Computed values

GLLB-SC run on elpasolite Cs₂NaInCl₆, ε_biax = -0.8% in the (001) plane finished: computed VBM–CBM gap = 5.93 eV [observed: unstrained Cs2NaInCl6 (Fm-3m): optical gap = 4.9 eV (powder, UV-vis absorption)]